Computed values

Calculations on C4H8N10O8 (P-1, triclinic) (+1.5% biaxial strain parallel to (001)) with rVV10 yield an average volume per atom of 10 Å^3/atom. As measured, unstrained C4H8N10O8 (P-1) has a volume of 9.79 Å³/atom (296 K, diffraction).